DFT results

r²SCAN run on CoCu₄IrMoW (Amm2), +1% biaxial strain in the (001) plane finished: atomic volume = 13 A^3/atom
LDA run on Ge2SbAuTe5 (P3m1), -1% biaxial strain in the (0001) plane finished: DOS near E_F (about ±0.2 eV) = 0.611 states/eV per atom
GGA-PBEsol run on Cd₂SSe (P4/mmm), -1% biaxial strain in the (001) plane finished: strain energy per atom = 2.348 meV atom⁻¹, mean in-plane stress σ_∥ (positive = tensile) = -1.597 GPa
GFN1-xTB (tight binding) run on NbO₈Ti₃ (P6₃mc) finished: atomic volume = 10 A^3/atom
r2SCAN+rVV10 run on MoS₃SeW (Cm), +1.5% biaxial strain in the (100) plane, other dimensions held finished: hole effective mass (harmonic mean over directions) = 0.713 m_e
GGA-PBE run on klockmannite CuSe (P63/mmc), at 2.5 GPa finished: atomic volume = 20 A^3/atom [measured: CuSe (P63/mmc) at ambient pressure: volume 19.31 Å³/atom (diffraction)]
HSE06 run on BiScO3 (I4/mcm) finished: calculated E_g (direct) = 2.217 eV
SevenNet-l3i5 (machine-learned potential) run on HfO₈Si₂Sn (I4̄m2), +1% biaxial strain in the (110) plane finished: strain energy per atom = 2.050 meV atom⁻¹, mean in-plane stress σ_∥ (positive = tensile) = 2.968 GPa
TPSS run on CoMoRuW (Pmmm) finished: DOS near E_F (about ±0.2 eV) = 0.800 states/eV per atom, average band velocity magnitude at E_F = 5.341 10⁵ m/s
HSE06@PBE run on MgO₂Zn (R3̄m) finished: calculated band gap = 4.5 eV [measured: Mg0.5Zn0.5O (alloy): band gap 4.5 eV (film, metastable solid solution)]
HSE06@PBE run on AlB₂N₂P (Cm), -1% uniaxial strain along [001] finished: calculated E_g (direct) = 2.847 eV
GGA-PBEsol run on rock-salt SnSe (Fm-3m), -0.75% uniaxial strain along [001] finished: lowest q = 0 optical phonon frequency ν_opt (minus sign if imaginary) = 40.18 cm^-1
SevenNet-l3i5 (machine-learned potential) run on AsGa₂P (Pm), +2.4% biaxial strain in the (010) plane finished: atomic volume = 23 A^3/atom
optB88-vdW run on AlLi₂NiO₄ (C2/m), +1.5% biaxial strain in the (001) plane finished: DOS near E_F (about ±0.2 eV) = 0.207 states/eV per atom, spin polarization around the Fermi energy = 99.92 %, maximum site-projected spin moment = 0.740 Bohr magnetons
RPBE run on HfO₈Si₃ (Cmmm) (remark: without LO-TO splitting) finished: highest-frequency Γ mode without LO–TO splitting = 880 cm^-1
GGA-PBE run on Au₃Zn (Pm3̄m) finished: DOS near E_F (about ±0.2 eV) = 0.325 states/eV per atom, average band velocity magnitude at E_F = 9.968 10⁵ m/s, arithmetic mean of the Voigt and Reuss shear moduli = 21.93 GPa, isotropic Young's modulus in the Voigt–Reuss–Hill (VRH) scheme = 62.38 GPa, C11 = 145.7 GPa, C12 = 127.0 GPa
r²SCAN run on CoMo (P4/mmm) finished: atomic volume = 13 A^3/atom
SevenNet-0 (machine-learned potential) run on Pb₆S₂SeTe₃ (P31m) finished: enthalpy of formation = -0.4 eV per atom
TPSS run on CMo₂N₃Ti₂ (R3m) finished: DOS near E_F (about ±0.2 eV) = 0.500 states/eV per atom
MACE-MPA-0 (machine-learned potential) run on GeIn₂O₇Sn (Cm) finished: bulk modulus = 98 GPa
rev-vdW-DF2 run on rock-salt lead(II) selenide finished: enthalpy of formation = -0.6 eV per atom [measured: formation enthalpy -102.9 kJ/mol, or -0.5332 eV/atom (298 K)]
HSE06 run on Cd₃Hg₃Se₂Te₄ (P3m1) finished: calculated E_g (direct) = 0.386 eV
GGA-PBE run on Ti2SiGe (Pmmm), -1.2% biaxial strain in the (100) plane finished: unit-cell edge length a = 3.706 Å, b = 3.745 Å, c-axis lattice parameter = 4.393 Å, density = 5.350 g/cm^3, mean nearest-neighbour distance = 2.634 Å, minimum first-shell coordination distance d_min of Si = 2.634 Å
GGA-PBEsol run on orthorhombic ruthenium diboride, +2.4% biaxial strain in the (001) plane finished: lowest q = 0 optical phonon frequency ν_opt (minus sign if imaginary) = 129.5 cm^-1
PET-OMAD-S (machine-learned potential) run on Zr2Ti3N5 (C2/m), +2% uniaxial strain along [001] finished: atomic volume = 10 A^3/atom
GGA-PBE run on WMo3S4Se4 (Pm) finished: calculated E_g (direct) = 1.045 eV
MACE-MPA-0 (machine-learned potential) run on Sr3SnTi2O9 (P4/mmm) (remark: without LO-TO splitting) finished: highest-frequency Γ mode without LO–TO splitting = 751 cm^-1
GGA-PBE run on FeNiB2 (I-4m2), -3.6% biaxial strain in the (001) plane, other dimensions held finished: mean nearest-neighbour distance = 1.925 Å, minimum first-shell coordination distance d_min of Ni = 2.090 Å, d_max from Ni to its first coordination shell = 2.177 Å
r²SCAN run on γ-silicon nitride, +1.6% biaxial strain in the (110) plane, other dimensions held finished: mean nearest-neighbour distance = 1.821 Å, minimum first-shell coordination distance d_min of Si = 1.786 Å, d_max from Si to its first coordination shell = 1.905 Å
GGA-PBEsol run on Cl₆CsGe₂Rb (Pm), +0.8% uniaxial strain along [100] finished: strain energy per atom = -0.031 meV atom⁻¹, axial stress under uniaxial loading (tensile positive) = 0.117 GPa
r2SCAN+rVV10 run on Sn4Si4C5Ge3 (P3m1), at 1.5 GPa finished: DOS near E_F (about ±0.4 eV) = 0.130 states/eV per atom
GGA-PBE run on Hf₃O₈Ti (P2/m), +0.5% biaxial strain in the (100) plane finished: atomic volume = 12 A^3/atom